compound	symmetry	case	experiment	functional	remark	calculated E_g (direct) [eV]
cubic GeTe	Fm-3m	-	-	HSE06 hybrid DFT	doubtful: the step to a band edge, which was taken from another method's bands, may not hold here	0.508
Hf2BiLiO6	C2/m	-1.6% isotropic strain within the (001) plane	-	HSE06@PBE	-	4.202
TlI	Cmcm	-	band gap = 2.87 eV (single crystal, 2 K, polarised reflectance)	optB88-vdW	-	2.075
AlGaO3	R-3	biaxially strained by +1.5% in the (0001) plane, cell otherwise fixed	AlGaO3 (alloy, R-3c): band gap = 6.45 eV (film, XPS energy-loss onset)	HSE06@PBE	-	5.108
Zn3Mg3SSe5	Cm	+1.5% isotropic strain within the (001) plane	-	HSE06@PBE	-	2.529
CdZnSeTe	R3m	-3.6% biaxial strain in the (10-10) plane, other dimensions held	-	HSE06+D3(BJ)-ATM	-	1.690
SnZnCu2Se4	I-4	at the lattice parameters of Cu2ZnSnS4	unstrained SnZnCu2Se4 (kesterite, I-4): band gap = 1.05 eV (direct, at zone centre, diffuse reflectance and transmission)	DFT (PBEsol)	doubtful: the gap is so narrow that the bands may be crossed or inverted	0.121
GeSiO4	P2_1	at a pressure of 2 GPa	-	DFT-LDA	-	4.421
cubic perovskite NaSbO3	-	-	NaSbO3 (ilmenite, R-3): band gap = 3.6 eV	r2SCAN meta-GGA	doubtful	1.404
rhombohedral TiBaO3	R3m	at a pressure of 10 GPa	TiBaO3 (tetragonal, P4mm) at ambient pressure: smallest direct gap = 3.05 eV (single crystal, 298 K, from k^2 extrapolation, optical absorption edge)	DFT (PBEsol)	-	2.271
SnCs2Br3I3	R3m	-1% isotropic strain within the (11-20) plane	unstrained SnCs2Br3I3 (cubic, Fm-3m): band gap = 1.43 eV	DFT (PBEsol)	-	0.380
InAlN2	Cm	+0.75% isotropic strain within the (001) plane	Al0.5In0.5N (alloy, wurtzite, P63mc): optical gap = 2.56 eV (film, sputtered on sapphire, degenerate n-type 10^20-10^21 cm-3, Burstein-Moss shifted)	HSE06 hybrid DFT	-	2.334
AuCuBr2	P-4m2	-	-	PBE+D4	-	0.256
monoclinic HfO2	-	-	smallest direct gap = 5.61 eV (monoclinic, powder, 300 K, diffuse reflectance)	HSE06 hybrid DFT	-	5.650
KH2PO3S	Cm	biaxially strained by +3% in the (100) plane, cell otherwise fixed	-	HSE06@PBE	-	5.813
FeMgCaH6	F-43m	-	-	GW (G0W0 from PBE)	-	2.647
B-Nb2O5	-	-	Nb2O5 (orthorhombic T-phase, Pbam): band gap = 3.42 eV (powder, UV-vis spectroscopy)	PBE+D3(BJ)	-	2.766
Al3Ga5N8	P3m1	+1% [1-100] uniaxial strain	-	HSE06@PBE	-	3.716
alpha-quartz SiO2	-	-	SiO2 (P42/mnm): optical gap = 8.75 eV (single crystal, 290 K, optical absorption threshold)	B3LYP	-	8.081
AlB2N2P	Cm	-	-	DFT (PBEsol)	-	1.453
SnMg2SiN4	I-4	+3% isotropic strain within the (001) plane	-	DFT (PBEsol)	-	2.332
RbLiTa2O6	Pmm2	+2% uniaxial strain along [100]	-	DFT (PBE)	-	2.266
brownmillerite Sr2In2O5	Ima2	-	-	HSE06 hybrid DFT	-	2.231
HgCd4Se5	I-4m2	+2% isotropic strain within the (100) plane	-	DFT-LDA	doubtful: the gap is so narrow that the bands may be crossed or inverted	0.042